{"formula": "Mo", "sg": "Im-3m", "xc": "DFT (PBE)", "DOS near EF (about ±0.2 eV) [states/eV per atom]": 0.615, "Fermi velocity averaged over the Fermi surface [10⁵ m/s]": 8.058, "ħω_p (directional average) [eV]": 8.821, "mean ρ0 × λ over crystal directions [10⁻¹⁶ Ω m²]": 5.873, "expt.": "plasma energy = 7.46 eV (by Drude fit to optical constants); Mo (Im-3m): product of resistivity and mean free path = 6.2 10⁻¹⁶ Ω m² (film, 295 K, by Fuchs' model, Fuchs-Sondheimer fit of resistivity against thickness)"}
{"formula": "cesium yttrium manganese oxide CsYMn2O6", "sg": "P-6m2, no. 187", "case": "in the RbYMn2O6 lattice", "xc": "DFT (PBE)", "DOS near EF (about ±0.2 eV) [states/eV per atom]": 0.185, "spin polarization near the Fermi level [%]": 21.46, "maximum site-projected spin moment [μB]": 2.608}
{"formula": "L12 AuAg3", "xc": "revPBE", "DOS near EF (about ±0.2 eV) [states/eV per atom]": 0.274, "G_VRH [GPa]": 31.09, "isotropic Young's modulus in the Voigt–Reuss–Hill (VRH) scheme [GPa]": 84.79, "C11 [GPa]": 125.2, "C12 [GPa]": 92.89, "C44 [GPa]": 48.05}
{"formula": "zirconium niobium carbide ZrNb3C4", "sg": "R-3m, no. 166", "xc": "PBE+rVV10L", "DOS near EF (about ±0.2 eV) [states/eV per atom]": 0.325}
{"formula": "ScBN2", "sg": "P-6m2, no. 187", "case": "in the AlBN2 lattice", "xc": "DFT (r2SCAN)", "DOS near EF (about ±0.2 eV) [states/eV per atom]": 0.394, "Fermi velocity averaged over the Fermi surface [10⁵ m/s]": 2.482}
{"formula": "MoSi", "sg": "P213", "xc": "LDA+SOC", "DOS near EF (about ±0.2 eV) [states/eV per atom]": 0.683}
{"formula": "Ni4Hg3Si3", "sg": "Pm", "xc": "DFT (PBEsol)", "DOS near EF (about ±0.2 eV) [states/eV per atom]": 0.294}
{"formula": "WMoP3Bi", "sg": "Cm, no. 8", "xc": "BLYP", "DOS near EF (about ±0.2 eV) [states/eV per atom]": 0.238}
{"formula": "intermetallic ZrAl", "sg": "P4/mmm, no. 123", "xc": "DFT (PBE)", "DOS near EF (about ±0.2 eV) [states/eV per atom]": 0.756, "Fermi velocity averaged over the Fermi surface [10⁵ m/s]": 4.848}
{"formula": "Pt2GeSi", "sg": "Pmc2_1, no. 26", "case": "-1.2% uniaxial deformation along [001]", "xc": "DFT (PBEsol)", "DOS near EF (about ±0.2 eV) [states/eV per atom]": 0.239, "strain energy [meV atom⁻¹]": 1.364, "axial stress under uniaxial loading (tensile positive) [GPa]": -2.128}
{"formula": "intermetallic IrCoCu2Al4", "sg": "Cmm2, no. 35", "case": "+2.25% uniaxial deformation along [010]", "xc": "DFT (PBE)", "remark": "doubtful", "DOS near EF (about ±0.2 eV) [states/eV per atom]": 0.091}
{"formula": "yttrium ruthenium silicide YRu3Si2", "sg": "P6/mmm, no. 191", "case": "-1.5% (11-20) biaxial strain", "xc": "DFT (PBE)", "DOS near EF (about ±0.2 eV) [states/eV per atom]": 0.874}